Crystal, Symmetry, Functional, Calculated band gap [eV], lab value
3R-MoSSe, "R3m, no. 160", DFT (r2SCAN), 0.78, "MoSSe (P3m1): band gap 1.96 eV (film, 1 layer, 13 K, scanning tunnelling spectroscopy)"